Computed values

At the r²SCAN level, hexagonal Mg₁₂Zn₂In₃Ga in P6̄, no. 174 (+2% (101̄0) biaxial strain) shows a cell volume per atom of 21 Å³ per atom.
According to r²SCAN50, thortveitite-type Sc2Ge2O7 in C2/m (at 6 GPa) has a lowest photon energy hν with α ≥ 10 μm⁻¹ of 10.24 eV, an optical reflectance for 589 nm light of 6.187 %, a refractive index at 589 nm of 1.662, a k at 589 nm of 0.000, a refractive index at 193 nm of 1.772 and a k at 193 nm of 0.000. Experiment gives Sc2Ge2O7 (C2/m) at ambient pressure a refractive index of 1.847.
At the r²SCAN level, tetragonal NaMoIn₂F₆ in P4/mmm, no. 123 (P4/mmm ordering, 33% unlike pairs) shows a net magnetization of 0.3 μB per atom.
At the r²SCAN level, tetragonal YPdAl₅ in P4/mmm, no. 123 (uniaxially strained by +1% along [100]) shows a c-axis lattice parameter of 6.859 angstrom, a theoretical density of 4.273 g/cm^3, an average nearest-neighbor distance of 2.680 angstrom, a minimum distance from Y to its nearest neighbors of 2.974 angstrom, a distance from Y to its farthest first-shell neighbor of 3.059 angstrom and an avg. transverse strain εT of -0.150 %.
At the PET-OMat-S (machine-learned potential) level, CoNi2Cu2Al5 in P4mm shows an elastic stiffness constant C44 of 101.8 GPa, a νH of 0.326, a polycrystalline longitudinal sound velocity of 6.079 km/s, a vt (polycrystal) of 3.089 km/s and a θD^el of 445.3 K.
At the r²SCAN level, orthorhombic manganese aluminum germanide (MnAlGe) in Pmmn, no. 59 (magnetic moments in a 90° spiral) (remark: doubtful) shows a cell volume per atom of 15 Å³ per atom. In experiments on MnAlGe (P4/nmm), the volume is 15.15 Å³/atom (diffraction).
According to r²SCAN, orthorhombic Gd₂NiZn₃ in Pmm2, no. 25 (uniaxially strained by +0.75% along [010]) has an electronic density of states near the Fermi level (within about 0.2 eV) of 0.676 states/eV per atom, a spin polarization around the Fermi energy of 12.97 % and a largest single-site spin moment (m_max) of 6.912 Bohr magnetons.
According to r²SCAN, rhombohedral RhCo₂CuAl₄ in R3̄m, no. 166 has a cell volume per atom of 12 Å³ per atom.
At the r²SCAN+rVV10 level, orthorhombic TaCoNiAl₅ in Pmm2, no. 25 shows a cell volume per atom of 14 Å³ per atom.
At the optB88-vdW level, tetragonal Sc₆Ru₄FeCo in P4/mmm, no. 123 (uniaxially strained by +2% along [100]) shows a net magnetization of 0.1 μB per atom.
At the r²SCAN level, monoclinic TaAsP in P2/c, no. 13 (uniaxially strained by +0.8% along [010]) shows an elastic strain energy of 0.754 meV per atom and an applied uniaxial stress (σ > 0 for tension) of 1.864 GPa.
According to PET-MAD-S 1.6 (machine-learned potential), InRhF6 in R-3 has a cell volume per atom of 13 Å³ per atom.
At the r²SCAN level, orthorhombic Nb₃W₃Mo₂ in Cmm2, no. 35 shows a theoretical density of 12.85 g/cm^3, an average nearest-neighbor distance of 2.749 angstrom, a lattice parameter a of 3.200 angstrom, a lattice parameter b of 4.532 angstrom, a c-axis lattice parameter of 18.22 angstrom and a mean radius of the first coordination shell around the niobium site of 2.954 angstrom.
According to r²SCAN, orthorhombic Ta₃Ti₃WIr₅ in Cmm2, no. 35 (at 10 GPa) has a distance from Ta to its farthest first-shell neighbor of 3.480 angstrom and a change in cell volume of -3.485 %.
According to HSE, epsilon-FeSi in P213 (-1.5% biaxial strain in the (110) plane) has a computed bandgap of 1.5 eV. Experimentally, unstrained FeSi (P213) has a band gap of 0.06 eV (electrical transport).
According to PET-MAD-S 1.6 (machine-learned potential), tetragonal Hg₂SnSiAs₄ in I4̄2m, no. 121 has a wavenumber of the lowest-lying optical phonon at the Brillouin zone centre (negative if imaginary) of 39.49 cm-1.
At the GGA-PBEsol level, Cd3HgTe4 in Amm2 shows a cell volume per atom of 34 Å³ per atom.
According to GGA-PBEsol, tetragonal FeCu₂Ga₃ in P4/mmm, no. 123 (remark: without LO-TO splitting) has a highest optical phonon frequency at Γ of 242 cm-1.
According to GGA-PBEsol, tetragonal K₂LiScBr₆ in P4/mcc, no. 124 has an effective mass of electrons of 2.30 m_e.
At the HSE06+D3(BJ) level, monoclinic Mo₃S₂Se₄ in Cm, no. 8 (+2.25% (001) biaxial strain) shows a computed minimum direct band gap of 1.898 eV.
At the PBEsol+SOC level, orthorhombic FeGaZn in Pmmm, no. 47 shows an electronic density of states near the Fermi level (within about 0.2 eV) of 0.506 states/eV per atom, a largest single-site spin moment (m_max) of 1.136 Bohr magnetons and a maximum on-site orbital magnetic moment (absolute value) of 0.033 Bohr magnetons.
At the B3PW91 level, Cu2CdGeSe4 in I-4 (on the lattice of Cu2ZnGeSe4) shows a computed minimum direct band gap of 1.436 eV. When unstrained Cu2CdGeSe4 (α, stannite type, I-42m) is measured, the band gap is 1.2 eV.
At the vdW-DF-cx level, trigonal Ti₄SnS₇Se₃ in P3m1, no. 156 shows an electronic density of states near the Fermi level (within about 0.4 eV) of 0.299 states/eV per atom.
At the r²SCAN+rVV10 level, monoclinic SrMgSCl₂ in P2/m, no. 10 shows a ⟨d⟩ from the Mg site to its 6 NNs of 2.637 angstrom.
According to HSE, tetragonal Sn₂ZrPbO₆ in P4mm, no. 99 (at 5 GPa) has a cell volume per atom of 14 Å³ per atom.
According to r²SCAN, tetragonal VCo₅Cu₂ in I4/mmm, no. 139 (remark: doubtful: it includes the strain energy of another functional's geometry) has a formation energy of 0.1 eV/atom.
According to r²SCAN+D3(BJ), monoclinic C₂₈H₁₆N₂ in C2/c, no. 15 (sheared by +1.2% between the [010] and [001] axes) (remark: doubtful) has a directionally averaged hole effective mass (harmonic mean) of 4.755 m_e.
According to HSE06+D3(BJ), triclinic C₁₄H₂₀MnN₂O₁₀ in P1̄, no. 2 has a cell volume per atom of 9 Å³ per atom. Experiment gives C14H20MnN2O10 (P-1) a volume of 9.37 Å³/atom (295 K, diffraction).
At the GGA-PBEsol level, orthorhombic Cr₃Fe₅ in Cmmm, no. 65 (+1% (001) biaxial strain) (remark: doubtful) shows an electronic density of states near the Fermi level (within about 0.2 eV) of 1.100 states/eV per atom, a spin polarization around the Fermi energy of -18.85 %, a largest single-site spin moment (m_max) of 1.039 Bohr magnetons, an elastic strain energy of 1.823 meV per atom and a mean biaxial stress (tension positive) of 2.831 GPa.
At the r²SCAN-L level, orthorhombic PtCuF₄ in Immm, no. 71 shows a computed bandgap of 0.0 eV.
According to PET-OMAD-S (machine-learned potential), LiHg2InSe2S2 in P-4 has a cell volume per atom of 25 Å³ per atom.
At the GGA-PBEsol level, CaGaGe in P63/mmc shows an electronic density of states near the Fermi level (within about 0.4 eV) of 0.225 states/eV per atom.